Q: What does HSE06 give for a (111) slab of vacancy-ordered double perovskite TiCs2Cl6 (slab thickness = 5.9 Å)?
A: The calculated band gap is 3.8 eV.
When TiCs2Cl6 (Fm-3m) is measured, the optical gap is 2.54 eV (film, optical absorption onset).

Q: What does WC give for a sheet of Sb2Te3 (space group R-3m) (1 layer)?
A: The calculated band gap is 0.7 eV.
In experiments on bulk Sb2Te3 (R-3m), the band gap is 0.3 eV (300 K).

Q: What does r²SCAN give for a nanosheet of BiScSb2Te6?
A: The calculated band gap is 1.1 eV.

Task: estimate the PBE0@PBE result for a (0001) slab of alpha-quartz GeO2 (space group P3_221) (slab thickness = 5.7 Å).
Answer: calculated band gap 4.4 eV
Experimentally, bulk GeO2 (hexagonal, quartz type, P3121) has a band gap of 6.6 eV.

Q: What does GGA-PBEsol give for Pd4As3PBr4 (space group P1)?
A: The calculated band gap is 0.0 eV.

Task: estimate the LDA (VWN) result for ScZr3N (space group Cmcm).
Answer: calculated band gap 0.0 eV

Q: What does GGA-PBEsol give for a (100) slab of CdPb2As2 (space group Cmc2_1) (slab thickness = 4.5 Å)?
A: The calculated band gap is 0.8 eV.

Q: What does r²SCAN give for Ge?
A: The calculated band gap is 0.4 eV.